Computed values

Nb6MoZn (I4/mmm)
functional: PET-OMat-S (machine-learned potential)
isotropic shear modulus μ (Hill approximation): 28.83 GPa
modulus of elasticity (Hill average): 81.73 GPa
second-order elastic constant C$_{11}$: 214.4 GPa
second-order elastic constant C$_{12}$: 147.4 GPa
second-order elastic constant C$_{13}$: 136.2 GPa
second-order elastic constant C$_{33}$: 216.7 GPa

YGa$_4$AlP$_6$ (P3m1, #156)
functional: PBEsol
mean atomic volume: 22 Å3/atom

CsIn$_2$ (Imma, #74)
functional: LDA
calculated bandgap: 0.0 eV

rhombohedral BaTiO$_3$, -1.6% uniaxial strain along [1-100]
functional: PET-OMat-S+D3(BJ) (machine-learned potential)
mean atomic volume: 13 Å3/atom
observed: unstrained BaTiO3 (R3m): volume 12.84 Å³/atom (diffraction)

GaAlN2 (P3m1), at 6 GPa
functional: PBEsol
lowest zone-center optical phonon frequency (negative if imaginary): 178.8 cm^-1
Tr(κ$_L$)/3 at 300 K: 194.5 W/(m·K)
phonon thermal conductivity perpendicular to the c-axis at 300 K: 224.2 W/(m·K)
direction-averaged lattice contribution to the thermal conductivity at 300 K with every element isotopically pure: 212.8 W/(m·K)

Fr$_2$BaSrF$_6$ (Fm$\bar{3}$m, #225)
functional: WC
calculated bandgap: 5.5 eV

Ta$_3$Cu$_2$ (I4/mmm, #139)
functional: BEEF-vdW
average DOS within approximately ±0.2 eV of the Fermi level: 0.588 states/eV per atom
isotropic shear modulus μ (Hill approximation): 65.52 GPa
modulus of elasticity (Hill average): 174.6 GPa
second-order elastic constant C$_{11}$: 224.5 GPa
second-order elastic constant C$_{12}$: 159.9 GPa
second-order elastic constant C$_{13}$: 132.1 GPa

MgHgZn$_3$Se$_5$ (R3m, #160)
functional: r2SCAN
electron effective mass m*: 0.11 m₀

Cs$_3$TlCl$_4$ (I4/mmm, #139)
functional: PBEsol
average high-frequency dielectric constant: 2.900
mean long-wavelength refractive index: 1.703
signed birefringence (n$_ε$ − n$_ω$): -0.004

B$_4$Se$_4$Cl$_3$F (Amm2, #38)
functional: HSE06+D3
calculated bandgap: 2.9 eV

PbTe2 (I4/mcm)
functional: LDA
average DOS within approximately ±0.2 eV of the Fermi level: 0.144 states/eV per atom

SnCl3Br (Pmn21), at 3 GPa
functional: GLLB-SC
calculated bandgap: 4.7 eV